Experiment gives Zn2CaN2 (P-3m1) a band gap of 1.9 eV (crystalline Zn2CaN2, powder, 300 K, optical absorption). Calculations on Zn2CaN2 (P-3m1, no. 164) with RS-DDH yield a calculated minimum direct energy gap of 1.622 eV.
With HSE06+D3(BJ), we obtain for ordered Ti0.5Zr0.5Se2 (P-3m1, no. 164) (remark: doubtful: the gap is so narrow that the bands may be crossed or inverted) a calculated minimum direct energy gap of 0.544 eV.